Calculated properties

At the MACE-MPA-0 (machine-learned potential) level, SnSiO4 in Cmmm (+1% uniaxial strain along [100]) shows an atomic volume of 10 A^3/atom.

According to DFT (PBE), TaNbN₂ in Cm, No. 8 has a N(E) within ~0.2 eV of EF of 0.253 states/eV per atom.

According to DFT (PBEsol), CdZnAsCl in R3m (at 1 GPa) has a volume change of -3.003 %.

According to PET-MAD-S 1.6 (machine-learned potential), GaAlBN3 in P3m1 (at 8 GPa) has an atomic volume of 9 A^3/atom.

At the SevenNet-0+D3(BJ) (machine-learned potential) level, PbAl₂ZrO₆ in P4/mmm, No. 123 shows a heat of formation of -2.6 eV per atom.

At the DFT (PBE) level, Ta2O5 in Cmmm (-2% biaxial strain in the (100) plane) (remark: without LO-TO splitting) shows an ω_max(Γ) of 869 1/cm.

At the DFT (PBE) level, W₂TeO₉ in Cmmm, No. 65 (uniaxially strained by -1.2% along [100]) (remark: doubtful) shows a hole conductivity effective mass (directional harmonic mean) of 1.730 m_0.

According to DFT (PBEsol), SnGe in R3m, No. 160 (ε_biax = +1% in the (0001) plane) (remark: doubtful) has a strain energy of 1.681 meV per atom.

At the DFT (PBE) level, GaAlP₂ in P-4m2, No. 115 (cell parameters taken from GaAlAs₂) shows a G_VRH of 42.86 GPa, an E_Hill of 96.61 GPa, an elastic stiffness c11 of 105.3 GPa, an elastic stiffness c12 of 3.52 GPa and an elastic stiffness c13 of 20.82 GPa.

At the DFT (PBEsol) level, tetragonal lead titanate in P4mm, No. 99 (ε_biax = -2% in the (110) plane) (remark: doubtful) shows a unit-cell parameter c of 4.174 angstrom and a shortest center-to-vertex distance in the Ti coordination polyhedron of 1.777 angstrom. As measured, unstrained PbTiO3 (tetragonal perovskite, P4mm) has a = 3.903, c = 4.152 Å.

At the B3LYP level, CdMg₄O₅ in I-4m2, No. 119 (ε_biax = -0.8% in the (001) plane) shows a calculated electronic band gap of 3.7 eV.

At the DFT (PBE) level, AgCu₅Sb₂ in Amm2, No. 38 (ε_biax = -1% in the (001) plane) shows a N(E) within ~0.2 eV of EF of 0.251 states/eV per atom, a strain energy of 1.006 meV per atom and a mean in-plane stress (negative in compression) of -0.983 GPa.

At the DFT (PBEsol) level, Hf3SnO8 in Immm shows a heat of formation of -3.2 eV per atom.

According to DFT-LDA, BaMnSb2 in I4/mmm has a highest spin moment of any atom of 3.962 μ_B. Measurements on BaMnSb2 (I4/mmm) find an ordered moment of 3.95 μB (for Mn, at 4 K, by neutron diffraction, on a single crystal).

According to DFT (PBEsol), Ti₂Sn in P6₃/mmc, No. 194 (ε_biax = +0.5% in the (0001) plane) has a unit cell dimension a of 4.715 angstrom, a unit-cell parameter c of 5.557 angstrom, a crystal density of 6.657 g/cm³, a mean nearest-neighbour distance of 2.741 angstrom, a shortest center-to-vertex distance in the Ti coordination polyhedron of 2.722 angstrom and a longest Ti–neighbour distance in the first coordination sphere of 3.056 angstrom. As measured, unstrained Ti2Sn (hP6, P63/mmc) has a = 4.65 Å.

According to DFT (PBE), Mg₂SnSiAs₄ in I-4, No. 82 (-3% equibiaxial strain in (110), other strain components zero) (remark: doubtful: it includes the strain energy of another functional's geometry) has a strain energy of 48.67 meV per atom.

According to PET-OMAD-S+D3(BJ) (machine-learned potential), ZnPb₃O₄ in P4mm, No. 99 has an atomic volume of 17 A^3/atom.

At the r2SCAN meta-GGA level, Ba₃Ti₂SnO₉ in P4/mmm, No. 123 (under an applied pressure of 4 GPa) shows an electron effective mass of 0.70 m_0.

According to DFT (PBE), CsCoCl₃ (cesium cobalt trichloride) in P6₃/mmc, No. 194 (ferromagnetic order) has a calculated electronic band gap of 0.0 eV.

At the DFT (PBEsol) level, TaW₃Si₈ in Pmmm, No. 47 (ε_biax = +2% in the (001) plane) shows an atomic volume of 14 A^3/atom.

According to PET-OMat-S (machine-learned potential), MnCd₂Zn₃O₆ in P3m1, No. 156 has a G_VRH of 31.21 GPa, an E_Hill of 85.29 GPa, an elastic stiffness c11 of 144.4 GPa, an elastic stiffness c12 of 81.75 GPa, an elastic stiffness c13 of 83.19 GPa and an elastic stiffness c33 of 177.6 GPa.

According to AM05, Fe₂Pt₃Ni₃ in P4mm, No. 99 (uniaxially strained by -1% along [001]) has a N(E) within ~0.2 eV of EF of 0.896 states/eV per atom, a spin polarization P close to the Fermi level of -54.86 % and a highest spin moment of any atom of 2.990 μ_B.

At the PET-OMat-S (machine-learned potential) level, VNbC₂ in P-6m2, No. 187 shows a bulk modulus of 284 GPa.

At the SevenNet-0 (machine-learned potential) level, GdLaO₃ in P3m1, No. 156 shows a wavenumber of the lowest-lying optical phonon at the Brillouin zone centre (negative if imaginary) of 91.86 1/cm.